First-principles data

## Ti6CrMn5 (space group Cmmm)
PET-OMat-S (machine-learned potential) results
energy of formation: -0.2 eV per atom

## rubidium platinum hydride (Rb$_3$PtH$_5$) (space group P4/mbm, No. 127), neutral H-site vacancy (V$_{\mathrm{H}}$) (6-fold site), 36-atom cell
DFT-HSE06 results
calculated widest gap near the Fermi level: 2.765 eV
calculated gap between filled and empty levels: 0.675 eV
net spin moment of the cell: 1 μB
largest spin moment on one atom: 0.020 μB

## A15 Ta$_3$Au, W substituting for Ta (W$_{\mathrm{Ta}}$), 1 in 24
r2SCAN+rVV10 results
density of states within about 0.4 eV of the Fermi level: 1.051 states/eV per atom

## La-Ir-Pt compound La$_3$IrPt (space group C2/m, No. 12)
DFT-HSE06 results
density of states within about 0.2 eV of the Fermi level: 0.545 states/eV per atom

## V-Mo compound V$_7$Mo$_2$ (space group C2/m, No. 12), (100) surface plane, 13.5 Å film
HISS results
calculated band gap: 0.0 eV

## Hf2Rh6C (space group Fm-3m), (111) surface, 18.3 Å film
r2SCAN+rVV10+SOC results
work function: 5.3 eV

## GaAl$_4$P$_2$Sb$_3$ (space group Cm, No. 8)
OFR2 results
mean electron mass: 0.33 electron masses

## Ca4ZnCu5Al2 (space group Amm2)
PET-MAD-S 1.6 (machine-learned potential) results
transverse speed of sound in a polycrystal: 2.511 km/s
elastic Debye temperature: 316.1 K

## Nb3Te4 (space group P63/m), Se substituting for Te (6-fold site), 1 in 16
r2SCAN+rVV10+SOC results
remark: doubtful: it includes the strain energy of another functional's geometry
substitution energy: -0.8 eV

## magnesium antimonide (Mg$_5$Sb) (space group Cmmm, No. 65), (100) surface plane, 11.1 Å film
MACE-MPA-0 (machine-learned potential) results
surface energy: 0.5 J/m²

## alpha-As2Te3 (space group C2/m), B substituting for Te (site 3 of 3), 1 in 18
DFT (LDA) results
remark: doubtful: it includes the strain energy of another functional's geometry
substitution energy: 2.9 eV

## calcium thorium bromide (CaThBr$_6$) (space group Pmma, No. 51), two-dimensional (2D) nanosheet, 1 layer
HSE06+D3(BJ) results
remark: doubtful: a label or description may not fit the structure that was computed
ionization potential: 7.2 eV

## PtIn2 (space group Fm-3m), W substituting for Pt, 1 in 8
TPSS results
remark: doubtful: it includes the strain energy of another functional's geometry
substitution energy: 4.4 eV

## Ti5GeSi2 (space group Fmmm), Sn substituting for Si, 1 in 8
DFT-r2SCAN results
density of states within about 0.4 eV of the Fermi level: 0.959 states/eV per atom

## magnesium cadmium sulfide (MgCdS$_2$) (space group Cm, No. 8)
SevenNet-0 (machine-learned potential) results
energy of formation: -1.0 eV per atom

## Fe-Co-Pt compound Fe$_5$CoPt$_4$ (space group Pmmm, No. 47), Ni substituting for Co (Ni$_{\mathrm{Co}}$), 1 in 4
r2SCAN+rVV10 results
remark: doubtful: it includes the strain energy of another functional's geometry
substitution energy: -0.2 eV

## NaSbS2 (space group C2/m)
DFT-PBEsol results
calculated band gap: 0.9 eV
lab value: NaSbS2 (C2/c): optical gap 1.73 eV (at room temperature, by diffuse reflectance, on a powder)

## Mo5S7SeTe2, I substituting for Te (site 2 of 2) in a sheet, 16.7% I
DFT-HSE06 results
remark: doubtful
electron affinity: 4.1 eV

## Ag2MnAlS4 (space group I-4)
r2SCAN+rVV10 results
remark: doubtful: the average over energy may be far from the value at the Fermi level itself, and can even change the other way
density of states within about 0.4 eV of the Fermi level: 0.324 states/eV per atom

## Co2Ni2Cu, (10-10) film, about 8 Å thick (on the ordered crystal's own axes)
DFT-HSE06 results
calculated band gap: 0.0 eV

## La-Pt-Ag compound LaPt$_2$Ag$_3$ (space group P6/mmm, No. 191)
DFT-HSE06 results
density of states within about 0.4 eV of the Fermi level: 0.290 states/eV per atom

## K2MnGeF6 (space group R-3), (10-10) surface, 5.2 Å film
HSE12 results
largest spin moment on one atom: 4.285 μB

## Pt-Ga-Al compound PtGaAl$_4$ (space group I4$_1$/amd, No. 141), (110) surface plane, 6.3 Å film
DFT-PBEsol results
work function: 4.6 eV

## CoNi5Ga2 (space group I4/mmm)
DFT-PBEsol results
magnetocrystalline anisotropy per volume (positive for an easy axis): 1.236 MJ/m³
orbital moment of the most magnetic element: 0.109 μB
energy of mixing from Co3Ga and Ni3Ga in the Pm-3m structure: 14.06 meV/atom
Poisson's ratio (Hill average): 0.325
longitudinal speed of sound in a polycrystal: 5.828 km/s
transverse speed of sound in a polycrystal: 2.970 km/s

## Ba-La-Au-Zn compound BaLaAu$_2$Zn$_2$ (space group P$\bar{3}$m1, No. 164)
TM results
density of states within about 0.4 eV of the Fermi level: 0.773 states/eV per atom

## Ba-Sr-Zn compound BaSr$_2$Zn (space group P4mm, No. 99), (110) surface plane, 8.5 Å film
r2SCAN+SOC results
remark: doubtful: it includes the strain energy of another functional's geometry
surface energy: 0.4 J/m²

## Ta-Pd compound TaPd$_3$ (space group Pmmn, No. 59), (100) surface plane, 4.5 Å film
DFT-HSE06 results
density of states within about 0.2 eV of the Fermi level: 0.458 states/eV per atom

## Bi$_2$S$_2$Te (space group R3m, No. 160), Ti substituting for Bi (Ti$_{\mathrm{Bi}}$) (next to 3 S and 3 Te), 1 in 14
r2SCAN+D3(BJ) results
remark: doubtful: the moment doesn't fit the electron count, so bands are partly filled on this k-mesh
net spin moment of the cell: 0.751 μB
largest spin moment on one atom: 0.665 μB

## Ta-Zn compound Ta$_8$Zn, (110)-oriented film, about 14 Å thick, with Zr for the outermost Ta
HISS results
density of states within about 0.2 eV of the Fermi level: 0.897 states/eV per atom

## Hf2NbAl (space group P4/mmm), neutral Nb-on-Al antisite, 32-atom cell, from the pure elements
optPBE-vdW results
remark: doubtful: it includes the strain energy of another functional's geometry
defect formation energy: 1.5 eV

## mercury thallium sulfide (HgTl$_4$S$_2$) (space group P$\bar{1}$, No. 2)
DFT-HSE06 results
calculated smallest direct gap: 1.530 eV

## strontium iron niobium oxide (Sr$_2$FeNbO$_6$) (space group Fm$\bar{3}$m, No. 225)
PBEsol+DMFT results
remark: not the ground state
largest lasting moment of a d shell in the paramagnet: 4.663 μB
largest instantaneous moment of a d shell: 4.695 μB